Crystal & Symmetry & Case & Functional & Remark & Result & measured \\
\hline
TmCuAs2 & P4/nmm, tetragonal & - & r2SCAN meta-GGA & - & mean atomic volume 18.1 Å^3/atom & volume 18.15 Å³/atom (295 K, diffraction) \\
D019 Fe3Sn & - & (10-10) surface & the study of adsorption in BEEF-vdW (on RPBE's structures) & - & standard deviation of the hydrogen adsorption energy over the BEEF-vdW ensemble 0.07 eV; standard deviation of the oxygen adsorption energy over the BEEF-vdW ensemble 0.22 eV; BEEF-vdW error estimate for the adsorption energy of hydrogen relative to that of oxygen 0.23 eV & - \\
PbSe2 & I4/mcm & (112) surface & r²SCAN+rVV10 & - & vacuum work function 4.49 eV & - \\
CrTiNbO6 & P4_2nm, tetragonal & (110) surface & r²SCAN+U+rVV10 & the crystal distorts in a learned potential & E_vac − E_CBM (semilocal DFT) 5.07 eV; ionization energy (IE) calculated with a semilocal XC functional 7.14 eV & - \\
Ca5DyFeTi5Si6O30 & P1 & neutral O vacancy & r²SCAN+U & 4f moments left out & net magnetic moment of the vacancy supercell relative to the pristine supercell -2 μ_B & - \\
CuCdGaS3 & C222_1, orthorhombic & (110) surface & r2SCAN meta-GGA & - & specific surface energy 0.51 J m-2 & - \\
Ba16Zr3Ti12IrO48 & R3m & - & r2SCAN meta-GGA & - & formation energy from the elements -3.34 eV per atom & - \\
cubic perovskite SrTaO3 & Pm-3m, cubic & - & r²SCAN+rVV10 & - & mean atomic volume 13.0 Å^3/atom & - \\
Bi7V24AsO72 & C2, monoclinic & - & r2SCAN meta-GGA & - & density 4.08 g/cc; signed distance to the hull of all other phases (positive above) 53 meV per atom; energy of cohesion 5.48 eV per atom & - \\
KBaMg2Si2 & P4mm, tetragonal & - & r2SCAN meta-GGA & - & density 2.77 g/cc; signed distance to the hull of all other phases (positive above) 86 meV per atom; energy of cohesion 2.86 eV per atom; total density of states (TDOS) at EF 0.68 per eV per atom & - \\
Y2ZnGa3 & P3m1 & - & r2SCAN meta-GGA & - & mean atomic volume 20.1 Å^3/atom & - \\
Ca2MgGe2 & C2/m, monoclinic & - & r2SCAN meta-GGA & - & bulk elastic modulus 49 GPa & - \\